{"formula": "β-Nb2N", "sg": "#162", "case": "(0001) plane strained biaxially by +2.4%", "xc": "PET-OMAD-S (machine-learned potential)", "V/N [Å3/atom]": 13.5}
{"formula": "TiSn", "sg": "#187", "xc": "DFT (PBE)", "V/N [Å3/atom]": 29.3}
{"formula": "In3N2P", "sg": "#156", "xc": "DFT (PBEsol)", "heat of formation [eV per atom]": 0.06}
{"formula": "Na5CoSO2", "sg": "#123", "case": "-1.5% (001) biaxial strain, out-of-plane dimension fixed", "xc": "DFT (PBE)", "maximum site-projected spin moment [Bohr magnetons]": 1.756, "strain energy Es [meV/atom]": 2.385, "mean biaxial stress (tension positive) [GPa]": -1.264}
{"formula": "CsCl-type CsI", "xc": "DFT (PBE)", "remark": "without LO-TO splitting", "ω_max(Γ) [cm-1]": 46, "measured": "highest zone-centre phonon = 63.7 cm⁻¹ (give or take 1.7)"}
{"formula": "YTaO4", "sg": "Pmn21", "xc": "SevenNet-l3i5 (machine-learned potential)", "V/N [Å3/atom]": 22.4, "measured": "YTaO4 (P2/c): volume = 12.25 Å³/atom (diffraction)"}
{"formula": "HfO2", "sg": "#137", "xc": "SevenNet-l3i5 (machine-learned potential)", "Voigt–Reuss–Hill shear modulus [GPa]": 49.20, "Hill-averaged Young's modulus [GPa]": 134.9, "C11 [GPa]": 355.0, "C12 [GPa]": 228.6, "C13 [GPa]": 53.39, "C33 [GPa]": 264.3, "measured": "HfO2 (P21/c): shear modulus = 109.2 GPa (powder, sonic resonance at room temperature); HfO2 (phase not stated): Young's modulus = 220 GPa"}
{"formula": "Ga5P2As2Sb", "sg": "R3m", "xc": "LAK", "electron effective mass [m0]": 0.17}
{"formula": "BaSrHf2O6", "sg": "#44", "xc": "DFT (PBE)", "density [g/cm3]": 7.851}
{"formula": "ZnCdCo4O8", "sg": "#216", "xc": "DFT (PBE)", "electron effective mass [m0]": 1.05}
{"formula": "pre-perovskite PbTiO3", "case": "(110) plane strained biaxially by -0.75%", "xc": "DFT (r2SCAN)", "harmonic average of the effective mass of holes over crystal directions [m0]": 1.218}
{"formula": "MgLaLuSe4", "sg": "#107", "xc": "vdW-DF-C09", "remark": "doubtful: it includes the strain energy of another functional's geometry", "heat of formation [eV per atom]": -1.48}
{"formula": "Sc5InN6", "sg": "#65", "xc": "DFT (PBEsol)", "V/N [Å3/atom]": 11.4}
{"formula": "GeSi4C5", "sg": "#156", "xc": "PET-MAD-S 1.6 (machine-learned potential)", "V/N [Å3/atom]": 10.7}
{"formula": "RuB4", "sg": "#58", "case": "2 GPa", "xc": "DFT (PBE)", "lattice parameter along the a axis [angstrom]": 4.745, "lattice parameter b [angstrom]": 5.532, "cell parameter along the c axis [angstrom]": 3.117, "density [g/cm3]": 5.856, "mean nearest-neighbour (NN) spacing [angstrom]": 1.802, "shortest Ru–X distance (X in the first shell) [angstrom]": 2.104}
{"formula": "TiVCN", "sg": "P3m1", "xc": "TPSS", "remark": "doubtful: it includes the strain energy of another functional's geometry", "heat of formation [eV per atom]": -0.75}